When Mg3Si (P63/m, #176) is calculated with PET-OMat-S (machine-learned potential), the mean atomic volume is 20.8 A^3/atom.
When K4ZnBiAs (R3m, #160) (biaxially strained by +0.5% in the (10-10) plane) is calculated with r²SCAN, the total energy per atom referenced to zero strain is 0.210 meV/atom and the avg. in-plane stress (+ = tension) is 0.164 GPa.
When NiNbS4 (P-6m2, #187) (biaxially strained by -1.2% in the (0001) plane) is calculated with vdW-DF-cx, the density of states N(E) averaged over approximately EF ± 0.2 eV is 0.583 states/eV per atom, the total energy per atom referenced to zero strain is 3.038 meV/atom and the avg. in-plane stress (+ = tension) is -1.948 GPa.
We ran rev-vdW-DF2 on TaAsCl (R3m, #160) (shear strain of +1.2% between the [1-100] and [0001] directions) and found that its density of states N(E) averaged over approximately EF ± 0.2 eV is 0.557 states/eV per atom, its mean magnitude of the group velocity on the Fermi surface is 3.539 10⁵ m/s, its total energy per atom referenced to zero strain is 0.099 meV/atom and its shear component of the stress tensor is 0.136 GPa.
When Cd4MnS5 (R3m, #160) ((0001)-plane biaxial strain: -3%, cell clamped out of plane) is calculated with LDA, the avg. NN distance rNN is 2.401 Å and the shortest bond length from S to its first coordination sphere is 2.289 Å.
We ran GGA-PBEsol on Ga2CS (R3m, #160) (uniaxially strained by -1% along [0001]) and found that its total energy per atom referenced to zero strain is 0.913 meV/atom and its tension-positive uniaxial stress is -1.570 GPa.
We ran LDA on Hg2SSe (P3m1, #156) and found that its lowest optical phonon frequency at Γ (imaginary shown as negative) is 21.95 cm⁻¹.
When CdZnGeO4 (Pmma, #51) is calculated with HSEsol, the calculated minimum direct band gap is 2.171 eV.
When MnCoAl2 (P4/mmm, #123) (biaxially strained by +1.2% in the (110) plane) is calculated with GGA-PBEsol, the net magnetic moment μ is 0.38 μB per atom.
We ran r²SCAN on Ti2InC MAX phase (at 12 gigapascals) and found that its density of states N(E) averaged over approximately EF ± 0.2 eV is 0.279 states/eV per atom.
In the lab, AlAs (F-43m) shows a volume of 22.67 Å³/atom (diffraction). We ran GFN1-xTB (tight binding) on zinc-blende AlAs (F-43m) and found that its mean atomic volume is 21.7 A^3/atom.
We ran MACE-MPA-0 (machine-learned potential) on HgBa2CuO4 (P4/mmm, #123) (biaxially strained by +1.5% in the (001) plane) (remark: without LO-TO splitting) and found that its ω_max(Γ) is 587 cm⁻¹.